crystal & space group & system & method & remark & result & expt. \\
\hline
ZrRu$_2$Si$_3$ & #139 & - & optPBE-vdW & - & E$_f$ -0.48 eV/atom & - \\
manganese(II) bromide & #125 & - & DFT-LDA & doubtful & directionally averaged hole effective mass (harmonic mean) 1.594 m_e & - \\
SrNiSb$_2$O$_6$ & #146 & - & PET-OMat-S (machine-learned potential) & - & elastic modulus C$_{44}$ 38.13 GPa; Poisson's ratio (Hill) 0.283; longitudinal sound velocity v$_l$ (polycrystalline) 4.358 km/s; polycrystalline shear wave velocity 2.396 km/s; elastic-constant Debye temperature T$_D$ 323.3 K & - \\
Y4Pb3Si5 & C2 & - & optPBE-vdW & - & atomic volume 24.9 Å³ per atom & - \\
gold(III) chloride & #14 & (001)-plane biaxial strain: +0.5% & HSE06+D3 & - & atomic volume 28.6 Å³ per atom & unstrained AuCl3 (P21/c): volume = 26.81 Å³/atom (diffraction) \\
Ag$_2$HgGeSSe$_3$ & #8 & - & HSE & - & E$_f$ -0.30 eV/atom & - \\
CuSiP2 & I-42d & -1.2% uniaxial strain along [100] & DFT-LDA & - & computed VBM–CBM gap 0.00 eV & - \\
aluminum tetraoxycarbide & #36 & (001)-plane biaxial strain: +2% & DFT-LDA & - & computed smallest direct gap 3.678 eV & - \\
Ge$_2$S$_3$H$_2$ & #148 & under 4.5 GPa & rev-vdW-DF2 & - & atomic volume 17.1 Å³ per atom & - \\
BaCo$_3$Cu$_2$ & #191 & - & HSE & - & computed VBM–CBM gap 0.00 eV & - \\
BeZnSeTe & #17 & - & GGA-PBEsol & - & atomic volume 22.2 Å³ per atom & - \\
HfSb & #194 & - & rVV10 & - & E$_f$ -0.32 eV/atom & - \\
MnGa$_2$Al$_6$ & #190 & - & SCAN & - & near-Fermi-level density of states (DOS, window half-width ≈ 0.4 eV) 0.310 states/eV per atom & - \\
SrPb2SnTe3S & Pm & -1% uniaxial strain along [100] & HSE & - & computed smallest direct gap 1.286 eV; directionally averaged hole effective mass (harmonic mean) 0.149 m_e; energy difference ΔE with respect to the unstrained lattice 0.367 meV atom⁻¹; σ (uniaxial, tension positive) -0.343 GPa & - \\
MgZn$_2$S$_3$ & #119 & - & AM05 & doubtful: it includes the strain energy of another functional's geometry & E$_f$ -0.94 eV/atom & - \\
CeFeC2 & Cc & - & TASK & doubtful: the gap is so narrow that the bands may be crossed or inverted & computed smallest direct gap 0.124 eV & - \\
Hf$_2$Ge & #140 & (110)-plane biaxial strain: -1.6% & r²SCAN & - & near-Fermi-level density of states (DOS, window half-width ≈ 0.2 eV) 0.369 states/eV per atom; average in-plane stress (tensile positive) -4.903 GPa & - \\
TiPtPb & #216 & - & DFT-LDA & - & G$_{Hill}$ 48.41 GPa; Young's modulus E in the Hill approximation 130.9 GPa; elastic modulus C$_{11}$ 201.3 GPa; elastic modulus C$_{12}$ 120.0 GPa; elastic modulus C$_{44}$ 54.38 GPa & - \\
OsAl$_2$B$_2$ & #127 & keeping the FeAl$_2$B$_2$ lattice & r²SCAN & - & mean nearest-neighbour distance 2.018 angstrom; mean distance d$_{avg}$ of the 4 nearest atoms from the Os site 2.237 angstrom & - \\
MgTlO$_6$Br & #163 & - & r²SCAN & - & D$_{calc}$ 6.487 g/cm^3; mean nearest-neighbour distance 1.878 angstrom; length of lattice vector a 5.100 angstrom; c-axis lattice parameter 9.197 angstrom & - \\
ZrCo$_6$Pb$_4$Si$_2$ & #187 & - & PET-OMat-S (machine-learned potential) & without LO-TO splitting & highest phonon wavenumber at q = 0 (without LO–TO splitting) 289 cm⁻¹ & - \\
cesium cyanide & #59 & - & HSE & - & m$_e$* 0.92 m_e & - \\
VIr$_4$Ge$_3$ & #139 & - & GGA-PBEsol & - & atomic volume 14.1 Å³ per atom & - \\
SrAg$_2$GeS$_2$Se$_2$ & #5 & - & PBE0-1/3 & - & computed VBM–CBM gap 2.40 eV & - \\